Simulation summary

When H4NF (P63mc) is measured, the volume is 10.17 Å³/atom (diffraction). At the r2SCAN level, CsCl-type H4NF shows a cell volume per atom of 5.8 Å³/atom.
According to PBEsol, Ni1 Si3 Sr2 (No. 25) has a cell volume per atom of 21.6 Å³/atom.
According to HSE03, Si1 Sn1 (No. 166) has a cell volume per atom of 27.0 Å³/atom.
At the HSE03+SOC level, Ti2MoRu (P4/mmm) shows a cell volume per atom of 14.9 Å³/atom.
According to PBEsol+D3(BJ), Cs1 I1 O6 Sr2 (No. 148) has a cell volume per atom of 17.0 Å³/atom.
According to HISS, C1 Si2 Sn1 (No. 42) (-3% biaxial strain in the (010) plane) has a cell volume per atom of 17.4 Å³/atom.
When unstrained ZrN (Fm-3m) is measured, the volume is 11.99 Å³/atom (diffraction). At the LDA level, rock-salt ZrN (-3% biaxial strain in the (111) plane) shows a cell volume per atom of 11.2 Å³/atom.
According to PBEsol, Au5 Nb1 (No. 65) (-2.4% uniaxial strain along [001]) has a cell volume per atom of 17.1 Å³/atom.
According to r2SCAN, H1 O1 Se1 Y1 (No. 11) (-4.5% biaxial strain in the (001) plane) has a cell volume per atom of 15.9 Å³/atom.
In the lab, unstrained PtSn2 (Fm-3m) shows a volume of 22.25 Å³/atom (diffraction). At the r2SCAN level, fluorite-type PtSn2 (-1.2% biaxial strain in the (110) plane) shows a cell volume per atom of 22.5 Å³/atom.
At the HSE06 level, RbBrF6 (R-3m) (-1.5% biaxial strain in the (10-10) plane) shows a cell volume per atom of 17.3 Å³/atom.
According to MS-PBEl, Cu1 Pd2 Pt1 (No. 65) has a cell volume per atom of 14.0 Å³/atom.
According to HSE06, Be1 Hg1 S2 (No. 160) has a cell volume per atom of 19.6 Å³/atom.
According to r2SCAN, TiSnO4 (I-4m2) has a cell volume per atom of 12.6 Å³/atom.
According to AM05, Hf1 Mo1 Ti1 Zn1 (No. 216) has a cell volume per atom of 16.4 Å³/atom.
At the r2SCAN level, Cd1 Hg2 In3 Sb3 Te3 (No. 8) shows a cell volume per atom of 35.4 Å³/atom.
At the SOGGA level, CoPd3 (P4/mmm) (+2% biaxial strain in the (001) plane) shows a cell volume per atom of 13.7 Å³/atom.
At the r2SCAN level, Ca1 Cd1 O2 (No. 123) shows a cell volume per atom of 13.4 Å³/atom.
According to HSE06+D3(BJ), Bi1 Se3 Sn1 (No. 148) has a cell volume per atom of 27.6 Å³/atom.
According to EAM (force field), Cu1 Ta1 (No. 129) (remark: doubtful: it relaxed to a cell whose proportions differ from the given one's by over 8%) has a cell volume per atom of 15.1 Å³/atom.
At the PBEsol+D3(BJ) level, Mg2 P1 Sb3 Si2 (No. 5) shows a cell volume per atom of 26.8 Å³/atom.
At the MS1 level, Ni3 Y2 Zn1 (No. 166) shows a cell volume per atom of 15.9 Å³/atom.
In the lab, unstrained In2 Te5 (C2/c) shows a volume of 35.19 Å³/atom (diffraction). At the PBEsol level, In2 Te5 (No. 87) (-1.5% biaxial strain in the (001) plane) shows a cell volume per atom of 32.4 Å³/atom.
At the PET-OMat-S (machine-learned potential) level, ZrCoNiSi2 (I-4m2) (-2% uniaxial strain along [001]) shows a cell volume per atom of 13.6 Å³/atom.
At the CAM-B3LYP level, Be1 Mn1 O4 Zn2 (No. 121) (-2.4% uniaxial strain along [110]) shows a cell volume per atom of 10.6 Å³/atom.
According to r2SCAN, Co4 Ni2 Pt3 (No. 12) has a cell volume per atom of 12.6 Å³/atom.
As measured, Pd1 Sb2 (Pa-3) has a volume of 22.51 Å³/atom (diffraction). According to PBEsol, Pd1 Sb2 (No. 225) has a cell volume per atom of 23.2 Å³/atom.
According to r2SCAN+D3(BJ)-ATM, Cd3 S2 Se4 Zn3 (No. 156) has a cell volume per atom of 24.3 Å³/atom.
At the r2SCAN level, Br1 Cs2 I3 Mg1 (No. 71) shows a cell volume per atom of 43.7 Å³/atom.
According to vdW-DF3-opt1, Y5 Zn1 (No. 123) has a cell volume per atom of 27.8 Å³/atom.
At the MACE-MPA-0 (machine-learned potential) level, MgTa2C (P63/mmc) shows a cell volume per atom of 15.5 Å³/atom.
At the SevenNet-0 (machine-learned potential) level, Cd1 In2 O6 Sn1 (No. 146) (-1.5% uniaxial strain along [1-100]) shows a cell volume per atom of 13.4 Å³/atom.